[DFT (PBEsol)] AlB2-type chromium diboride in P6/mmm, No. 191: volume = 7.4 Å³/atom [measured: volume 7.82 Å³/atom (diffraction)]
[PET-OMat-S (machine-learned potential)] L12 Au3Cu: volume = 16.5 Å³/atom [measured: volume 17.07 Å³/atom (diffraction)]
[SevenNet-0 (machine-learned potential)] monoclinic GeSi2 in C2/m, No. 12: volume = 21.4 Å³/atom
[PBE+D3(BJ)] monoclinic ordered Sb2S1.5Se0.5Te in Pm, No. 6: volume = 26.7 Å³/atom
[MS2] tetragonal SiC3 in P-4m2, No. 115: volume = 8.0 Å³/atom
[DFT (PBE)] NaBeAs in P63/mmc: volume = 19.0 Å³/atom [measured: volume 18.85 Å³/atom (diffraction)]
[SevenNet-l3i5+D3(BJ) (machine-learned potential)] TeSe8 in P1 (remark: doubtful: it relaxed to a cell whose proportions differ from the given one's by over 8%): volume = 26.0 Å³/atom
[PET-MAD-S 1.6+D3(BJ) (machine-learned potential)] tetragonal ZrSiS (zirconium silicon sulfide) in P4/nmm, No. 129: volume = 16.8 Å³/atom [measured: volume 16.86 Å³/atom (diffraction)]